At the PBEsol level, InCd2Li2 [R3m, no. 160] shows a bulk modulus B_0 of 43 GPa.

At the r²SCAN level, Sc2YLuO6 [Pmn2_1, no. 31] shows a bulk modulus B_0 of 180 GPa.

According to r²SCAN, perovskite RhErO3 has a bulk modulus B_0 of 212 GPa.

According to r²SCAN, ScMnB2 [Pnma] (no spin) has a bulk modulus B_0 of 210 GPa.

According to r2SCAN+rVV10, ZnOHBr [P2_12_12_1, no. 19] has a bulk modulus B_0 of 17 GPa.

According to r²SCAN, InYO3 [P6_3cm, no. 185] has a bulk modulus B_0 of 158 GPa.

At the r²SCAN level, InGaS2 [Pmn21] shows a bulk modulus B_0 of 27 GPa.

According to r²SCAN, Zn3In2O6 [R3m] has a bulk modulus B_0 of 151 GPa.

According to r²SCAN, CaAl2ThO6 [Pmc21] has a bulk modulus B_0 of 196 GPa.

When BiLa (Fm-3m) is measured, the bulk modulus is 52 GPa (rock salt (B1), powder, high-pressure synchrotron XRD). According to r2SCAN+rVV10, rock-salt BiLa has a bulk modulus B_0 of 53 GPa.

According to r²SCAN, SrAuSi3 [I4mm] has a bulk modulus B_0 of 90 GPa.

At the r²SCAN level, Hf2LiN3 [Immm, no. 71] shows a bulk modulus B_0 of 200 GPa.

According to r²SCAN, Pd2CuZn [P4/mmm] has a bulk modulus B_0 of 169 GPa.

According to r²SCAN, AgAsF6 [R-3, no. 148] (no spin) has a bulk modulus B_0 of 17 GPa.

According to r²SCAN, Co2FeGdB2 [Cmmm, no. 65] has a bulk modulus B_0 of 180 GPa.

According to r²SCAN, Pb2InYb2 [Cmmm, no. 65] has a bulk modulus B_0 of 45 GPa.

According to r²SCAN, LuLiS2 [I4_1/amd, no. 141] has a bulk modulus B_0 of 61 GPa.

Experimentally, BiVO4 (C2/c) has a bulk modulus of 150 GPa. According to r²SCAN, tetragonal zircon BiVO4 [I41/amd] has a bulk modulus B_0 of 125 GPa.

At the r²SCAN level, BiSbO4 [P2/c] shows a bulk modulus B_0 of 131 GPa.

According to r²SCAN, BaLaO4B [P-6m2, no. 187] has a bulk modulus B_0 of 99 GPa.

According to r²SCAN, Ag2Yb [Imma, no. 74] has a bulk modulus B_0 of 64 GPa.

At the r²SCAN level, PaAgO3 [R-3c, no. 167] shows a bulk modulus B_0 of 149 GPa.

According to r²SCAN, TiZr2NaN4 [Cmmm, no. 65] has a bulk modulus B_0 of 224 GPa.

According to r²SCAN, LiSi [I4_1/a, no. 88] has a bulk modulus B_0 of 56 GPa.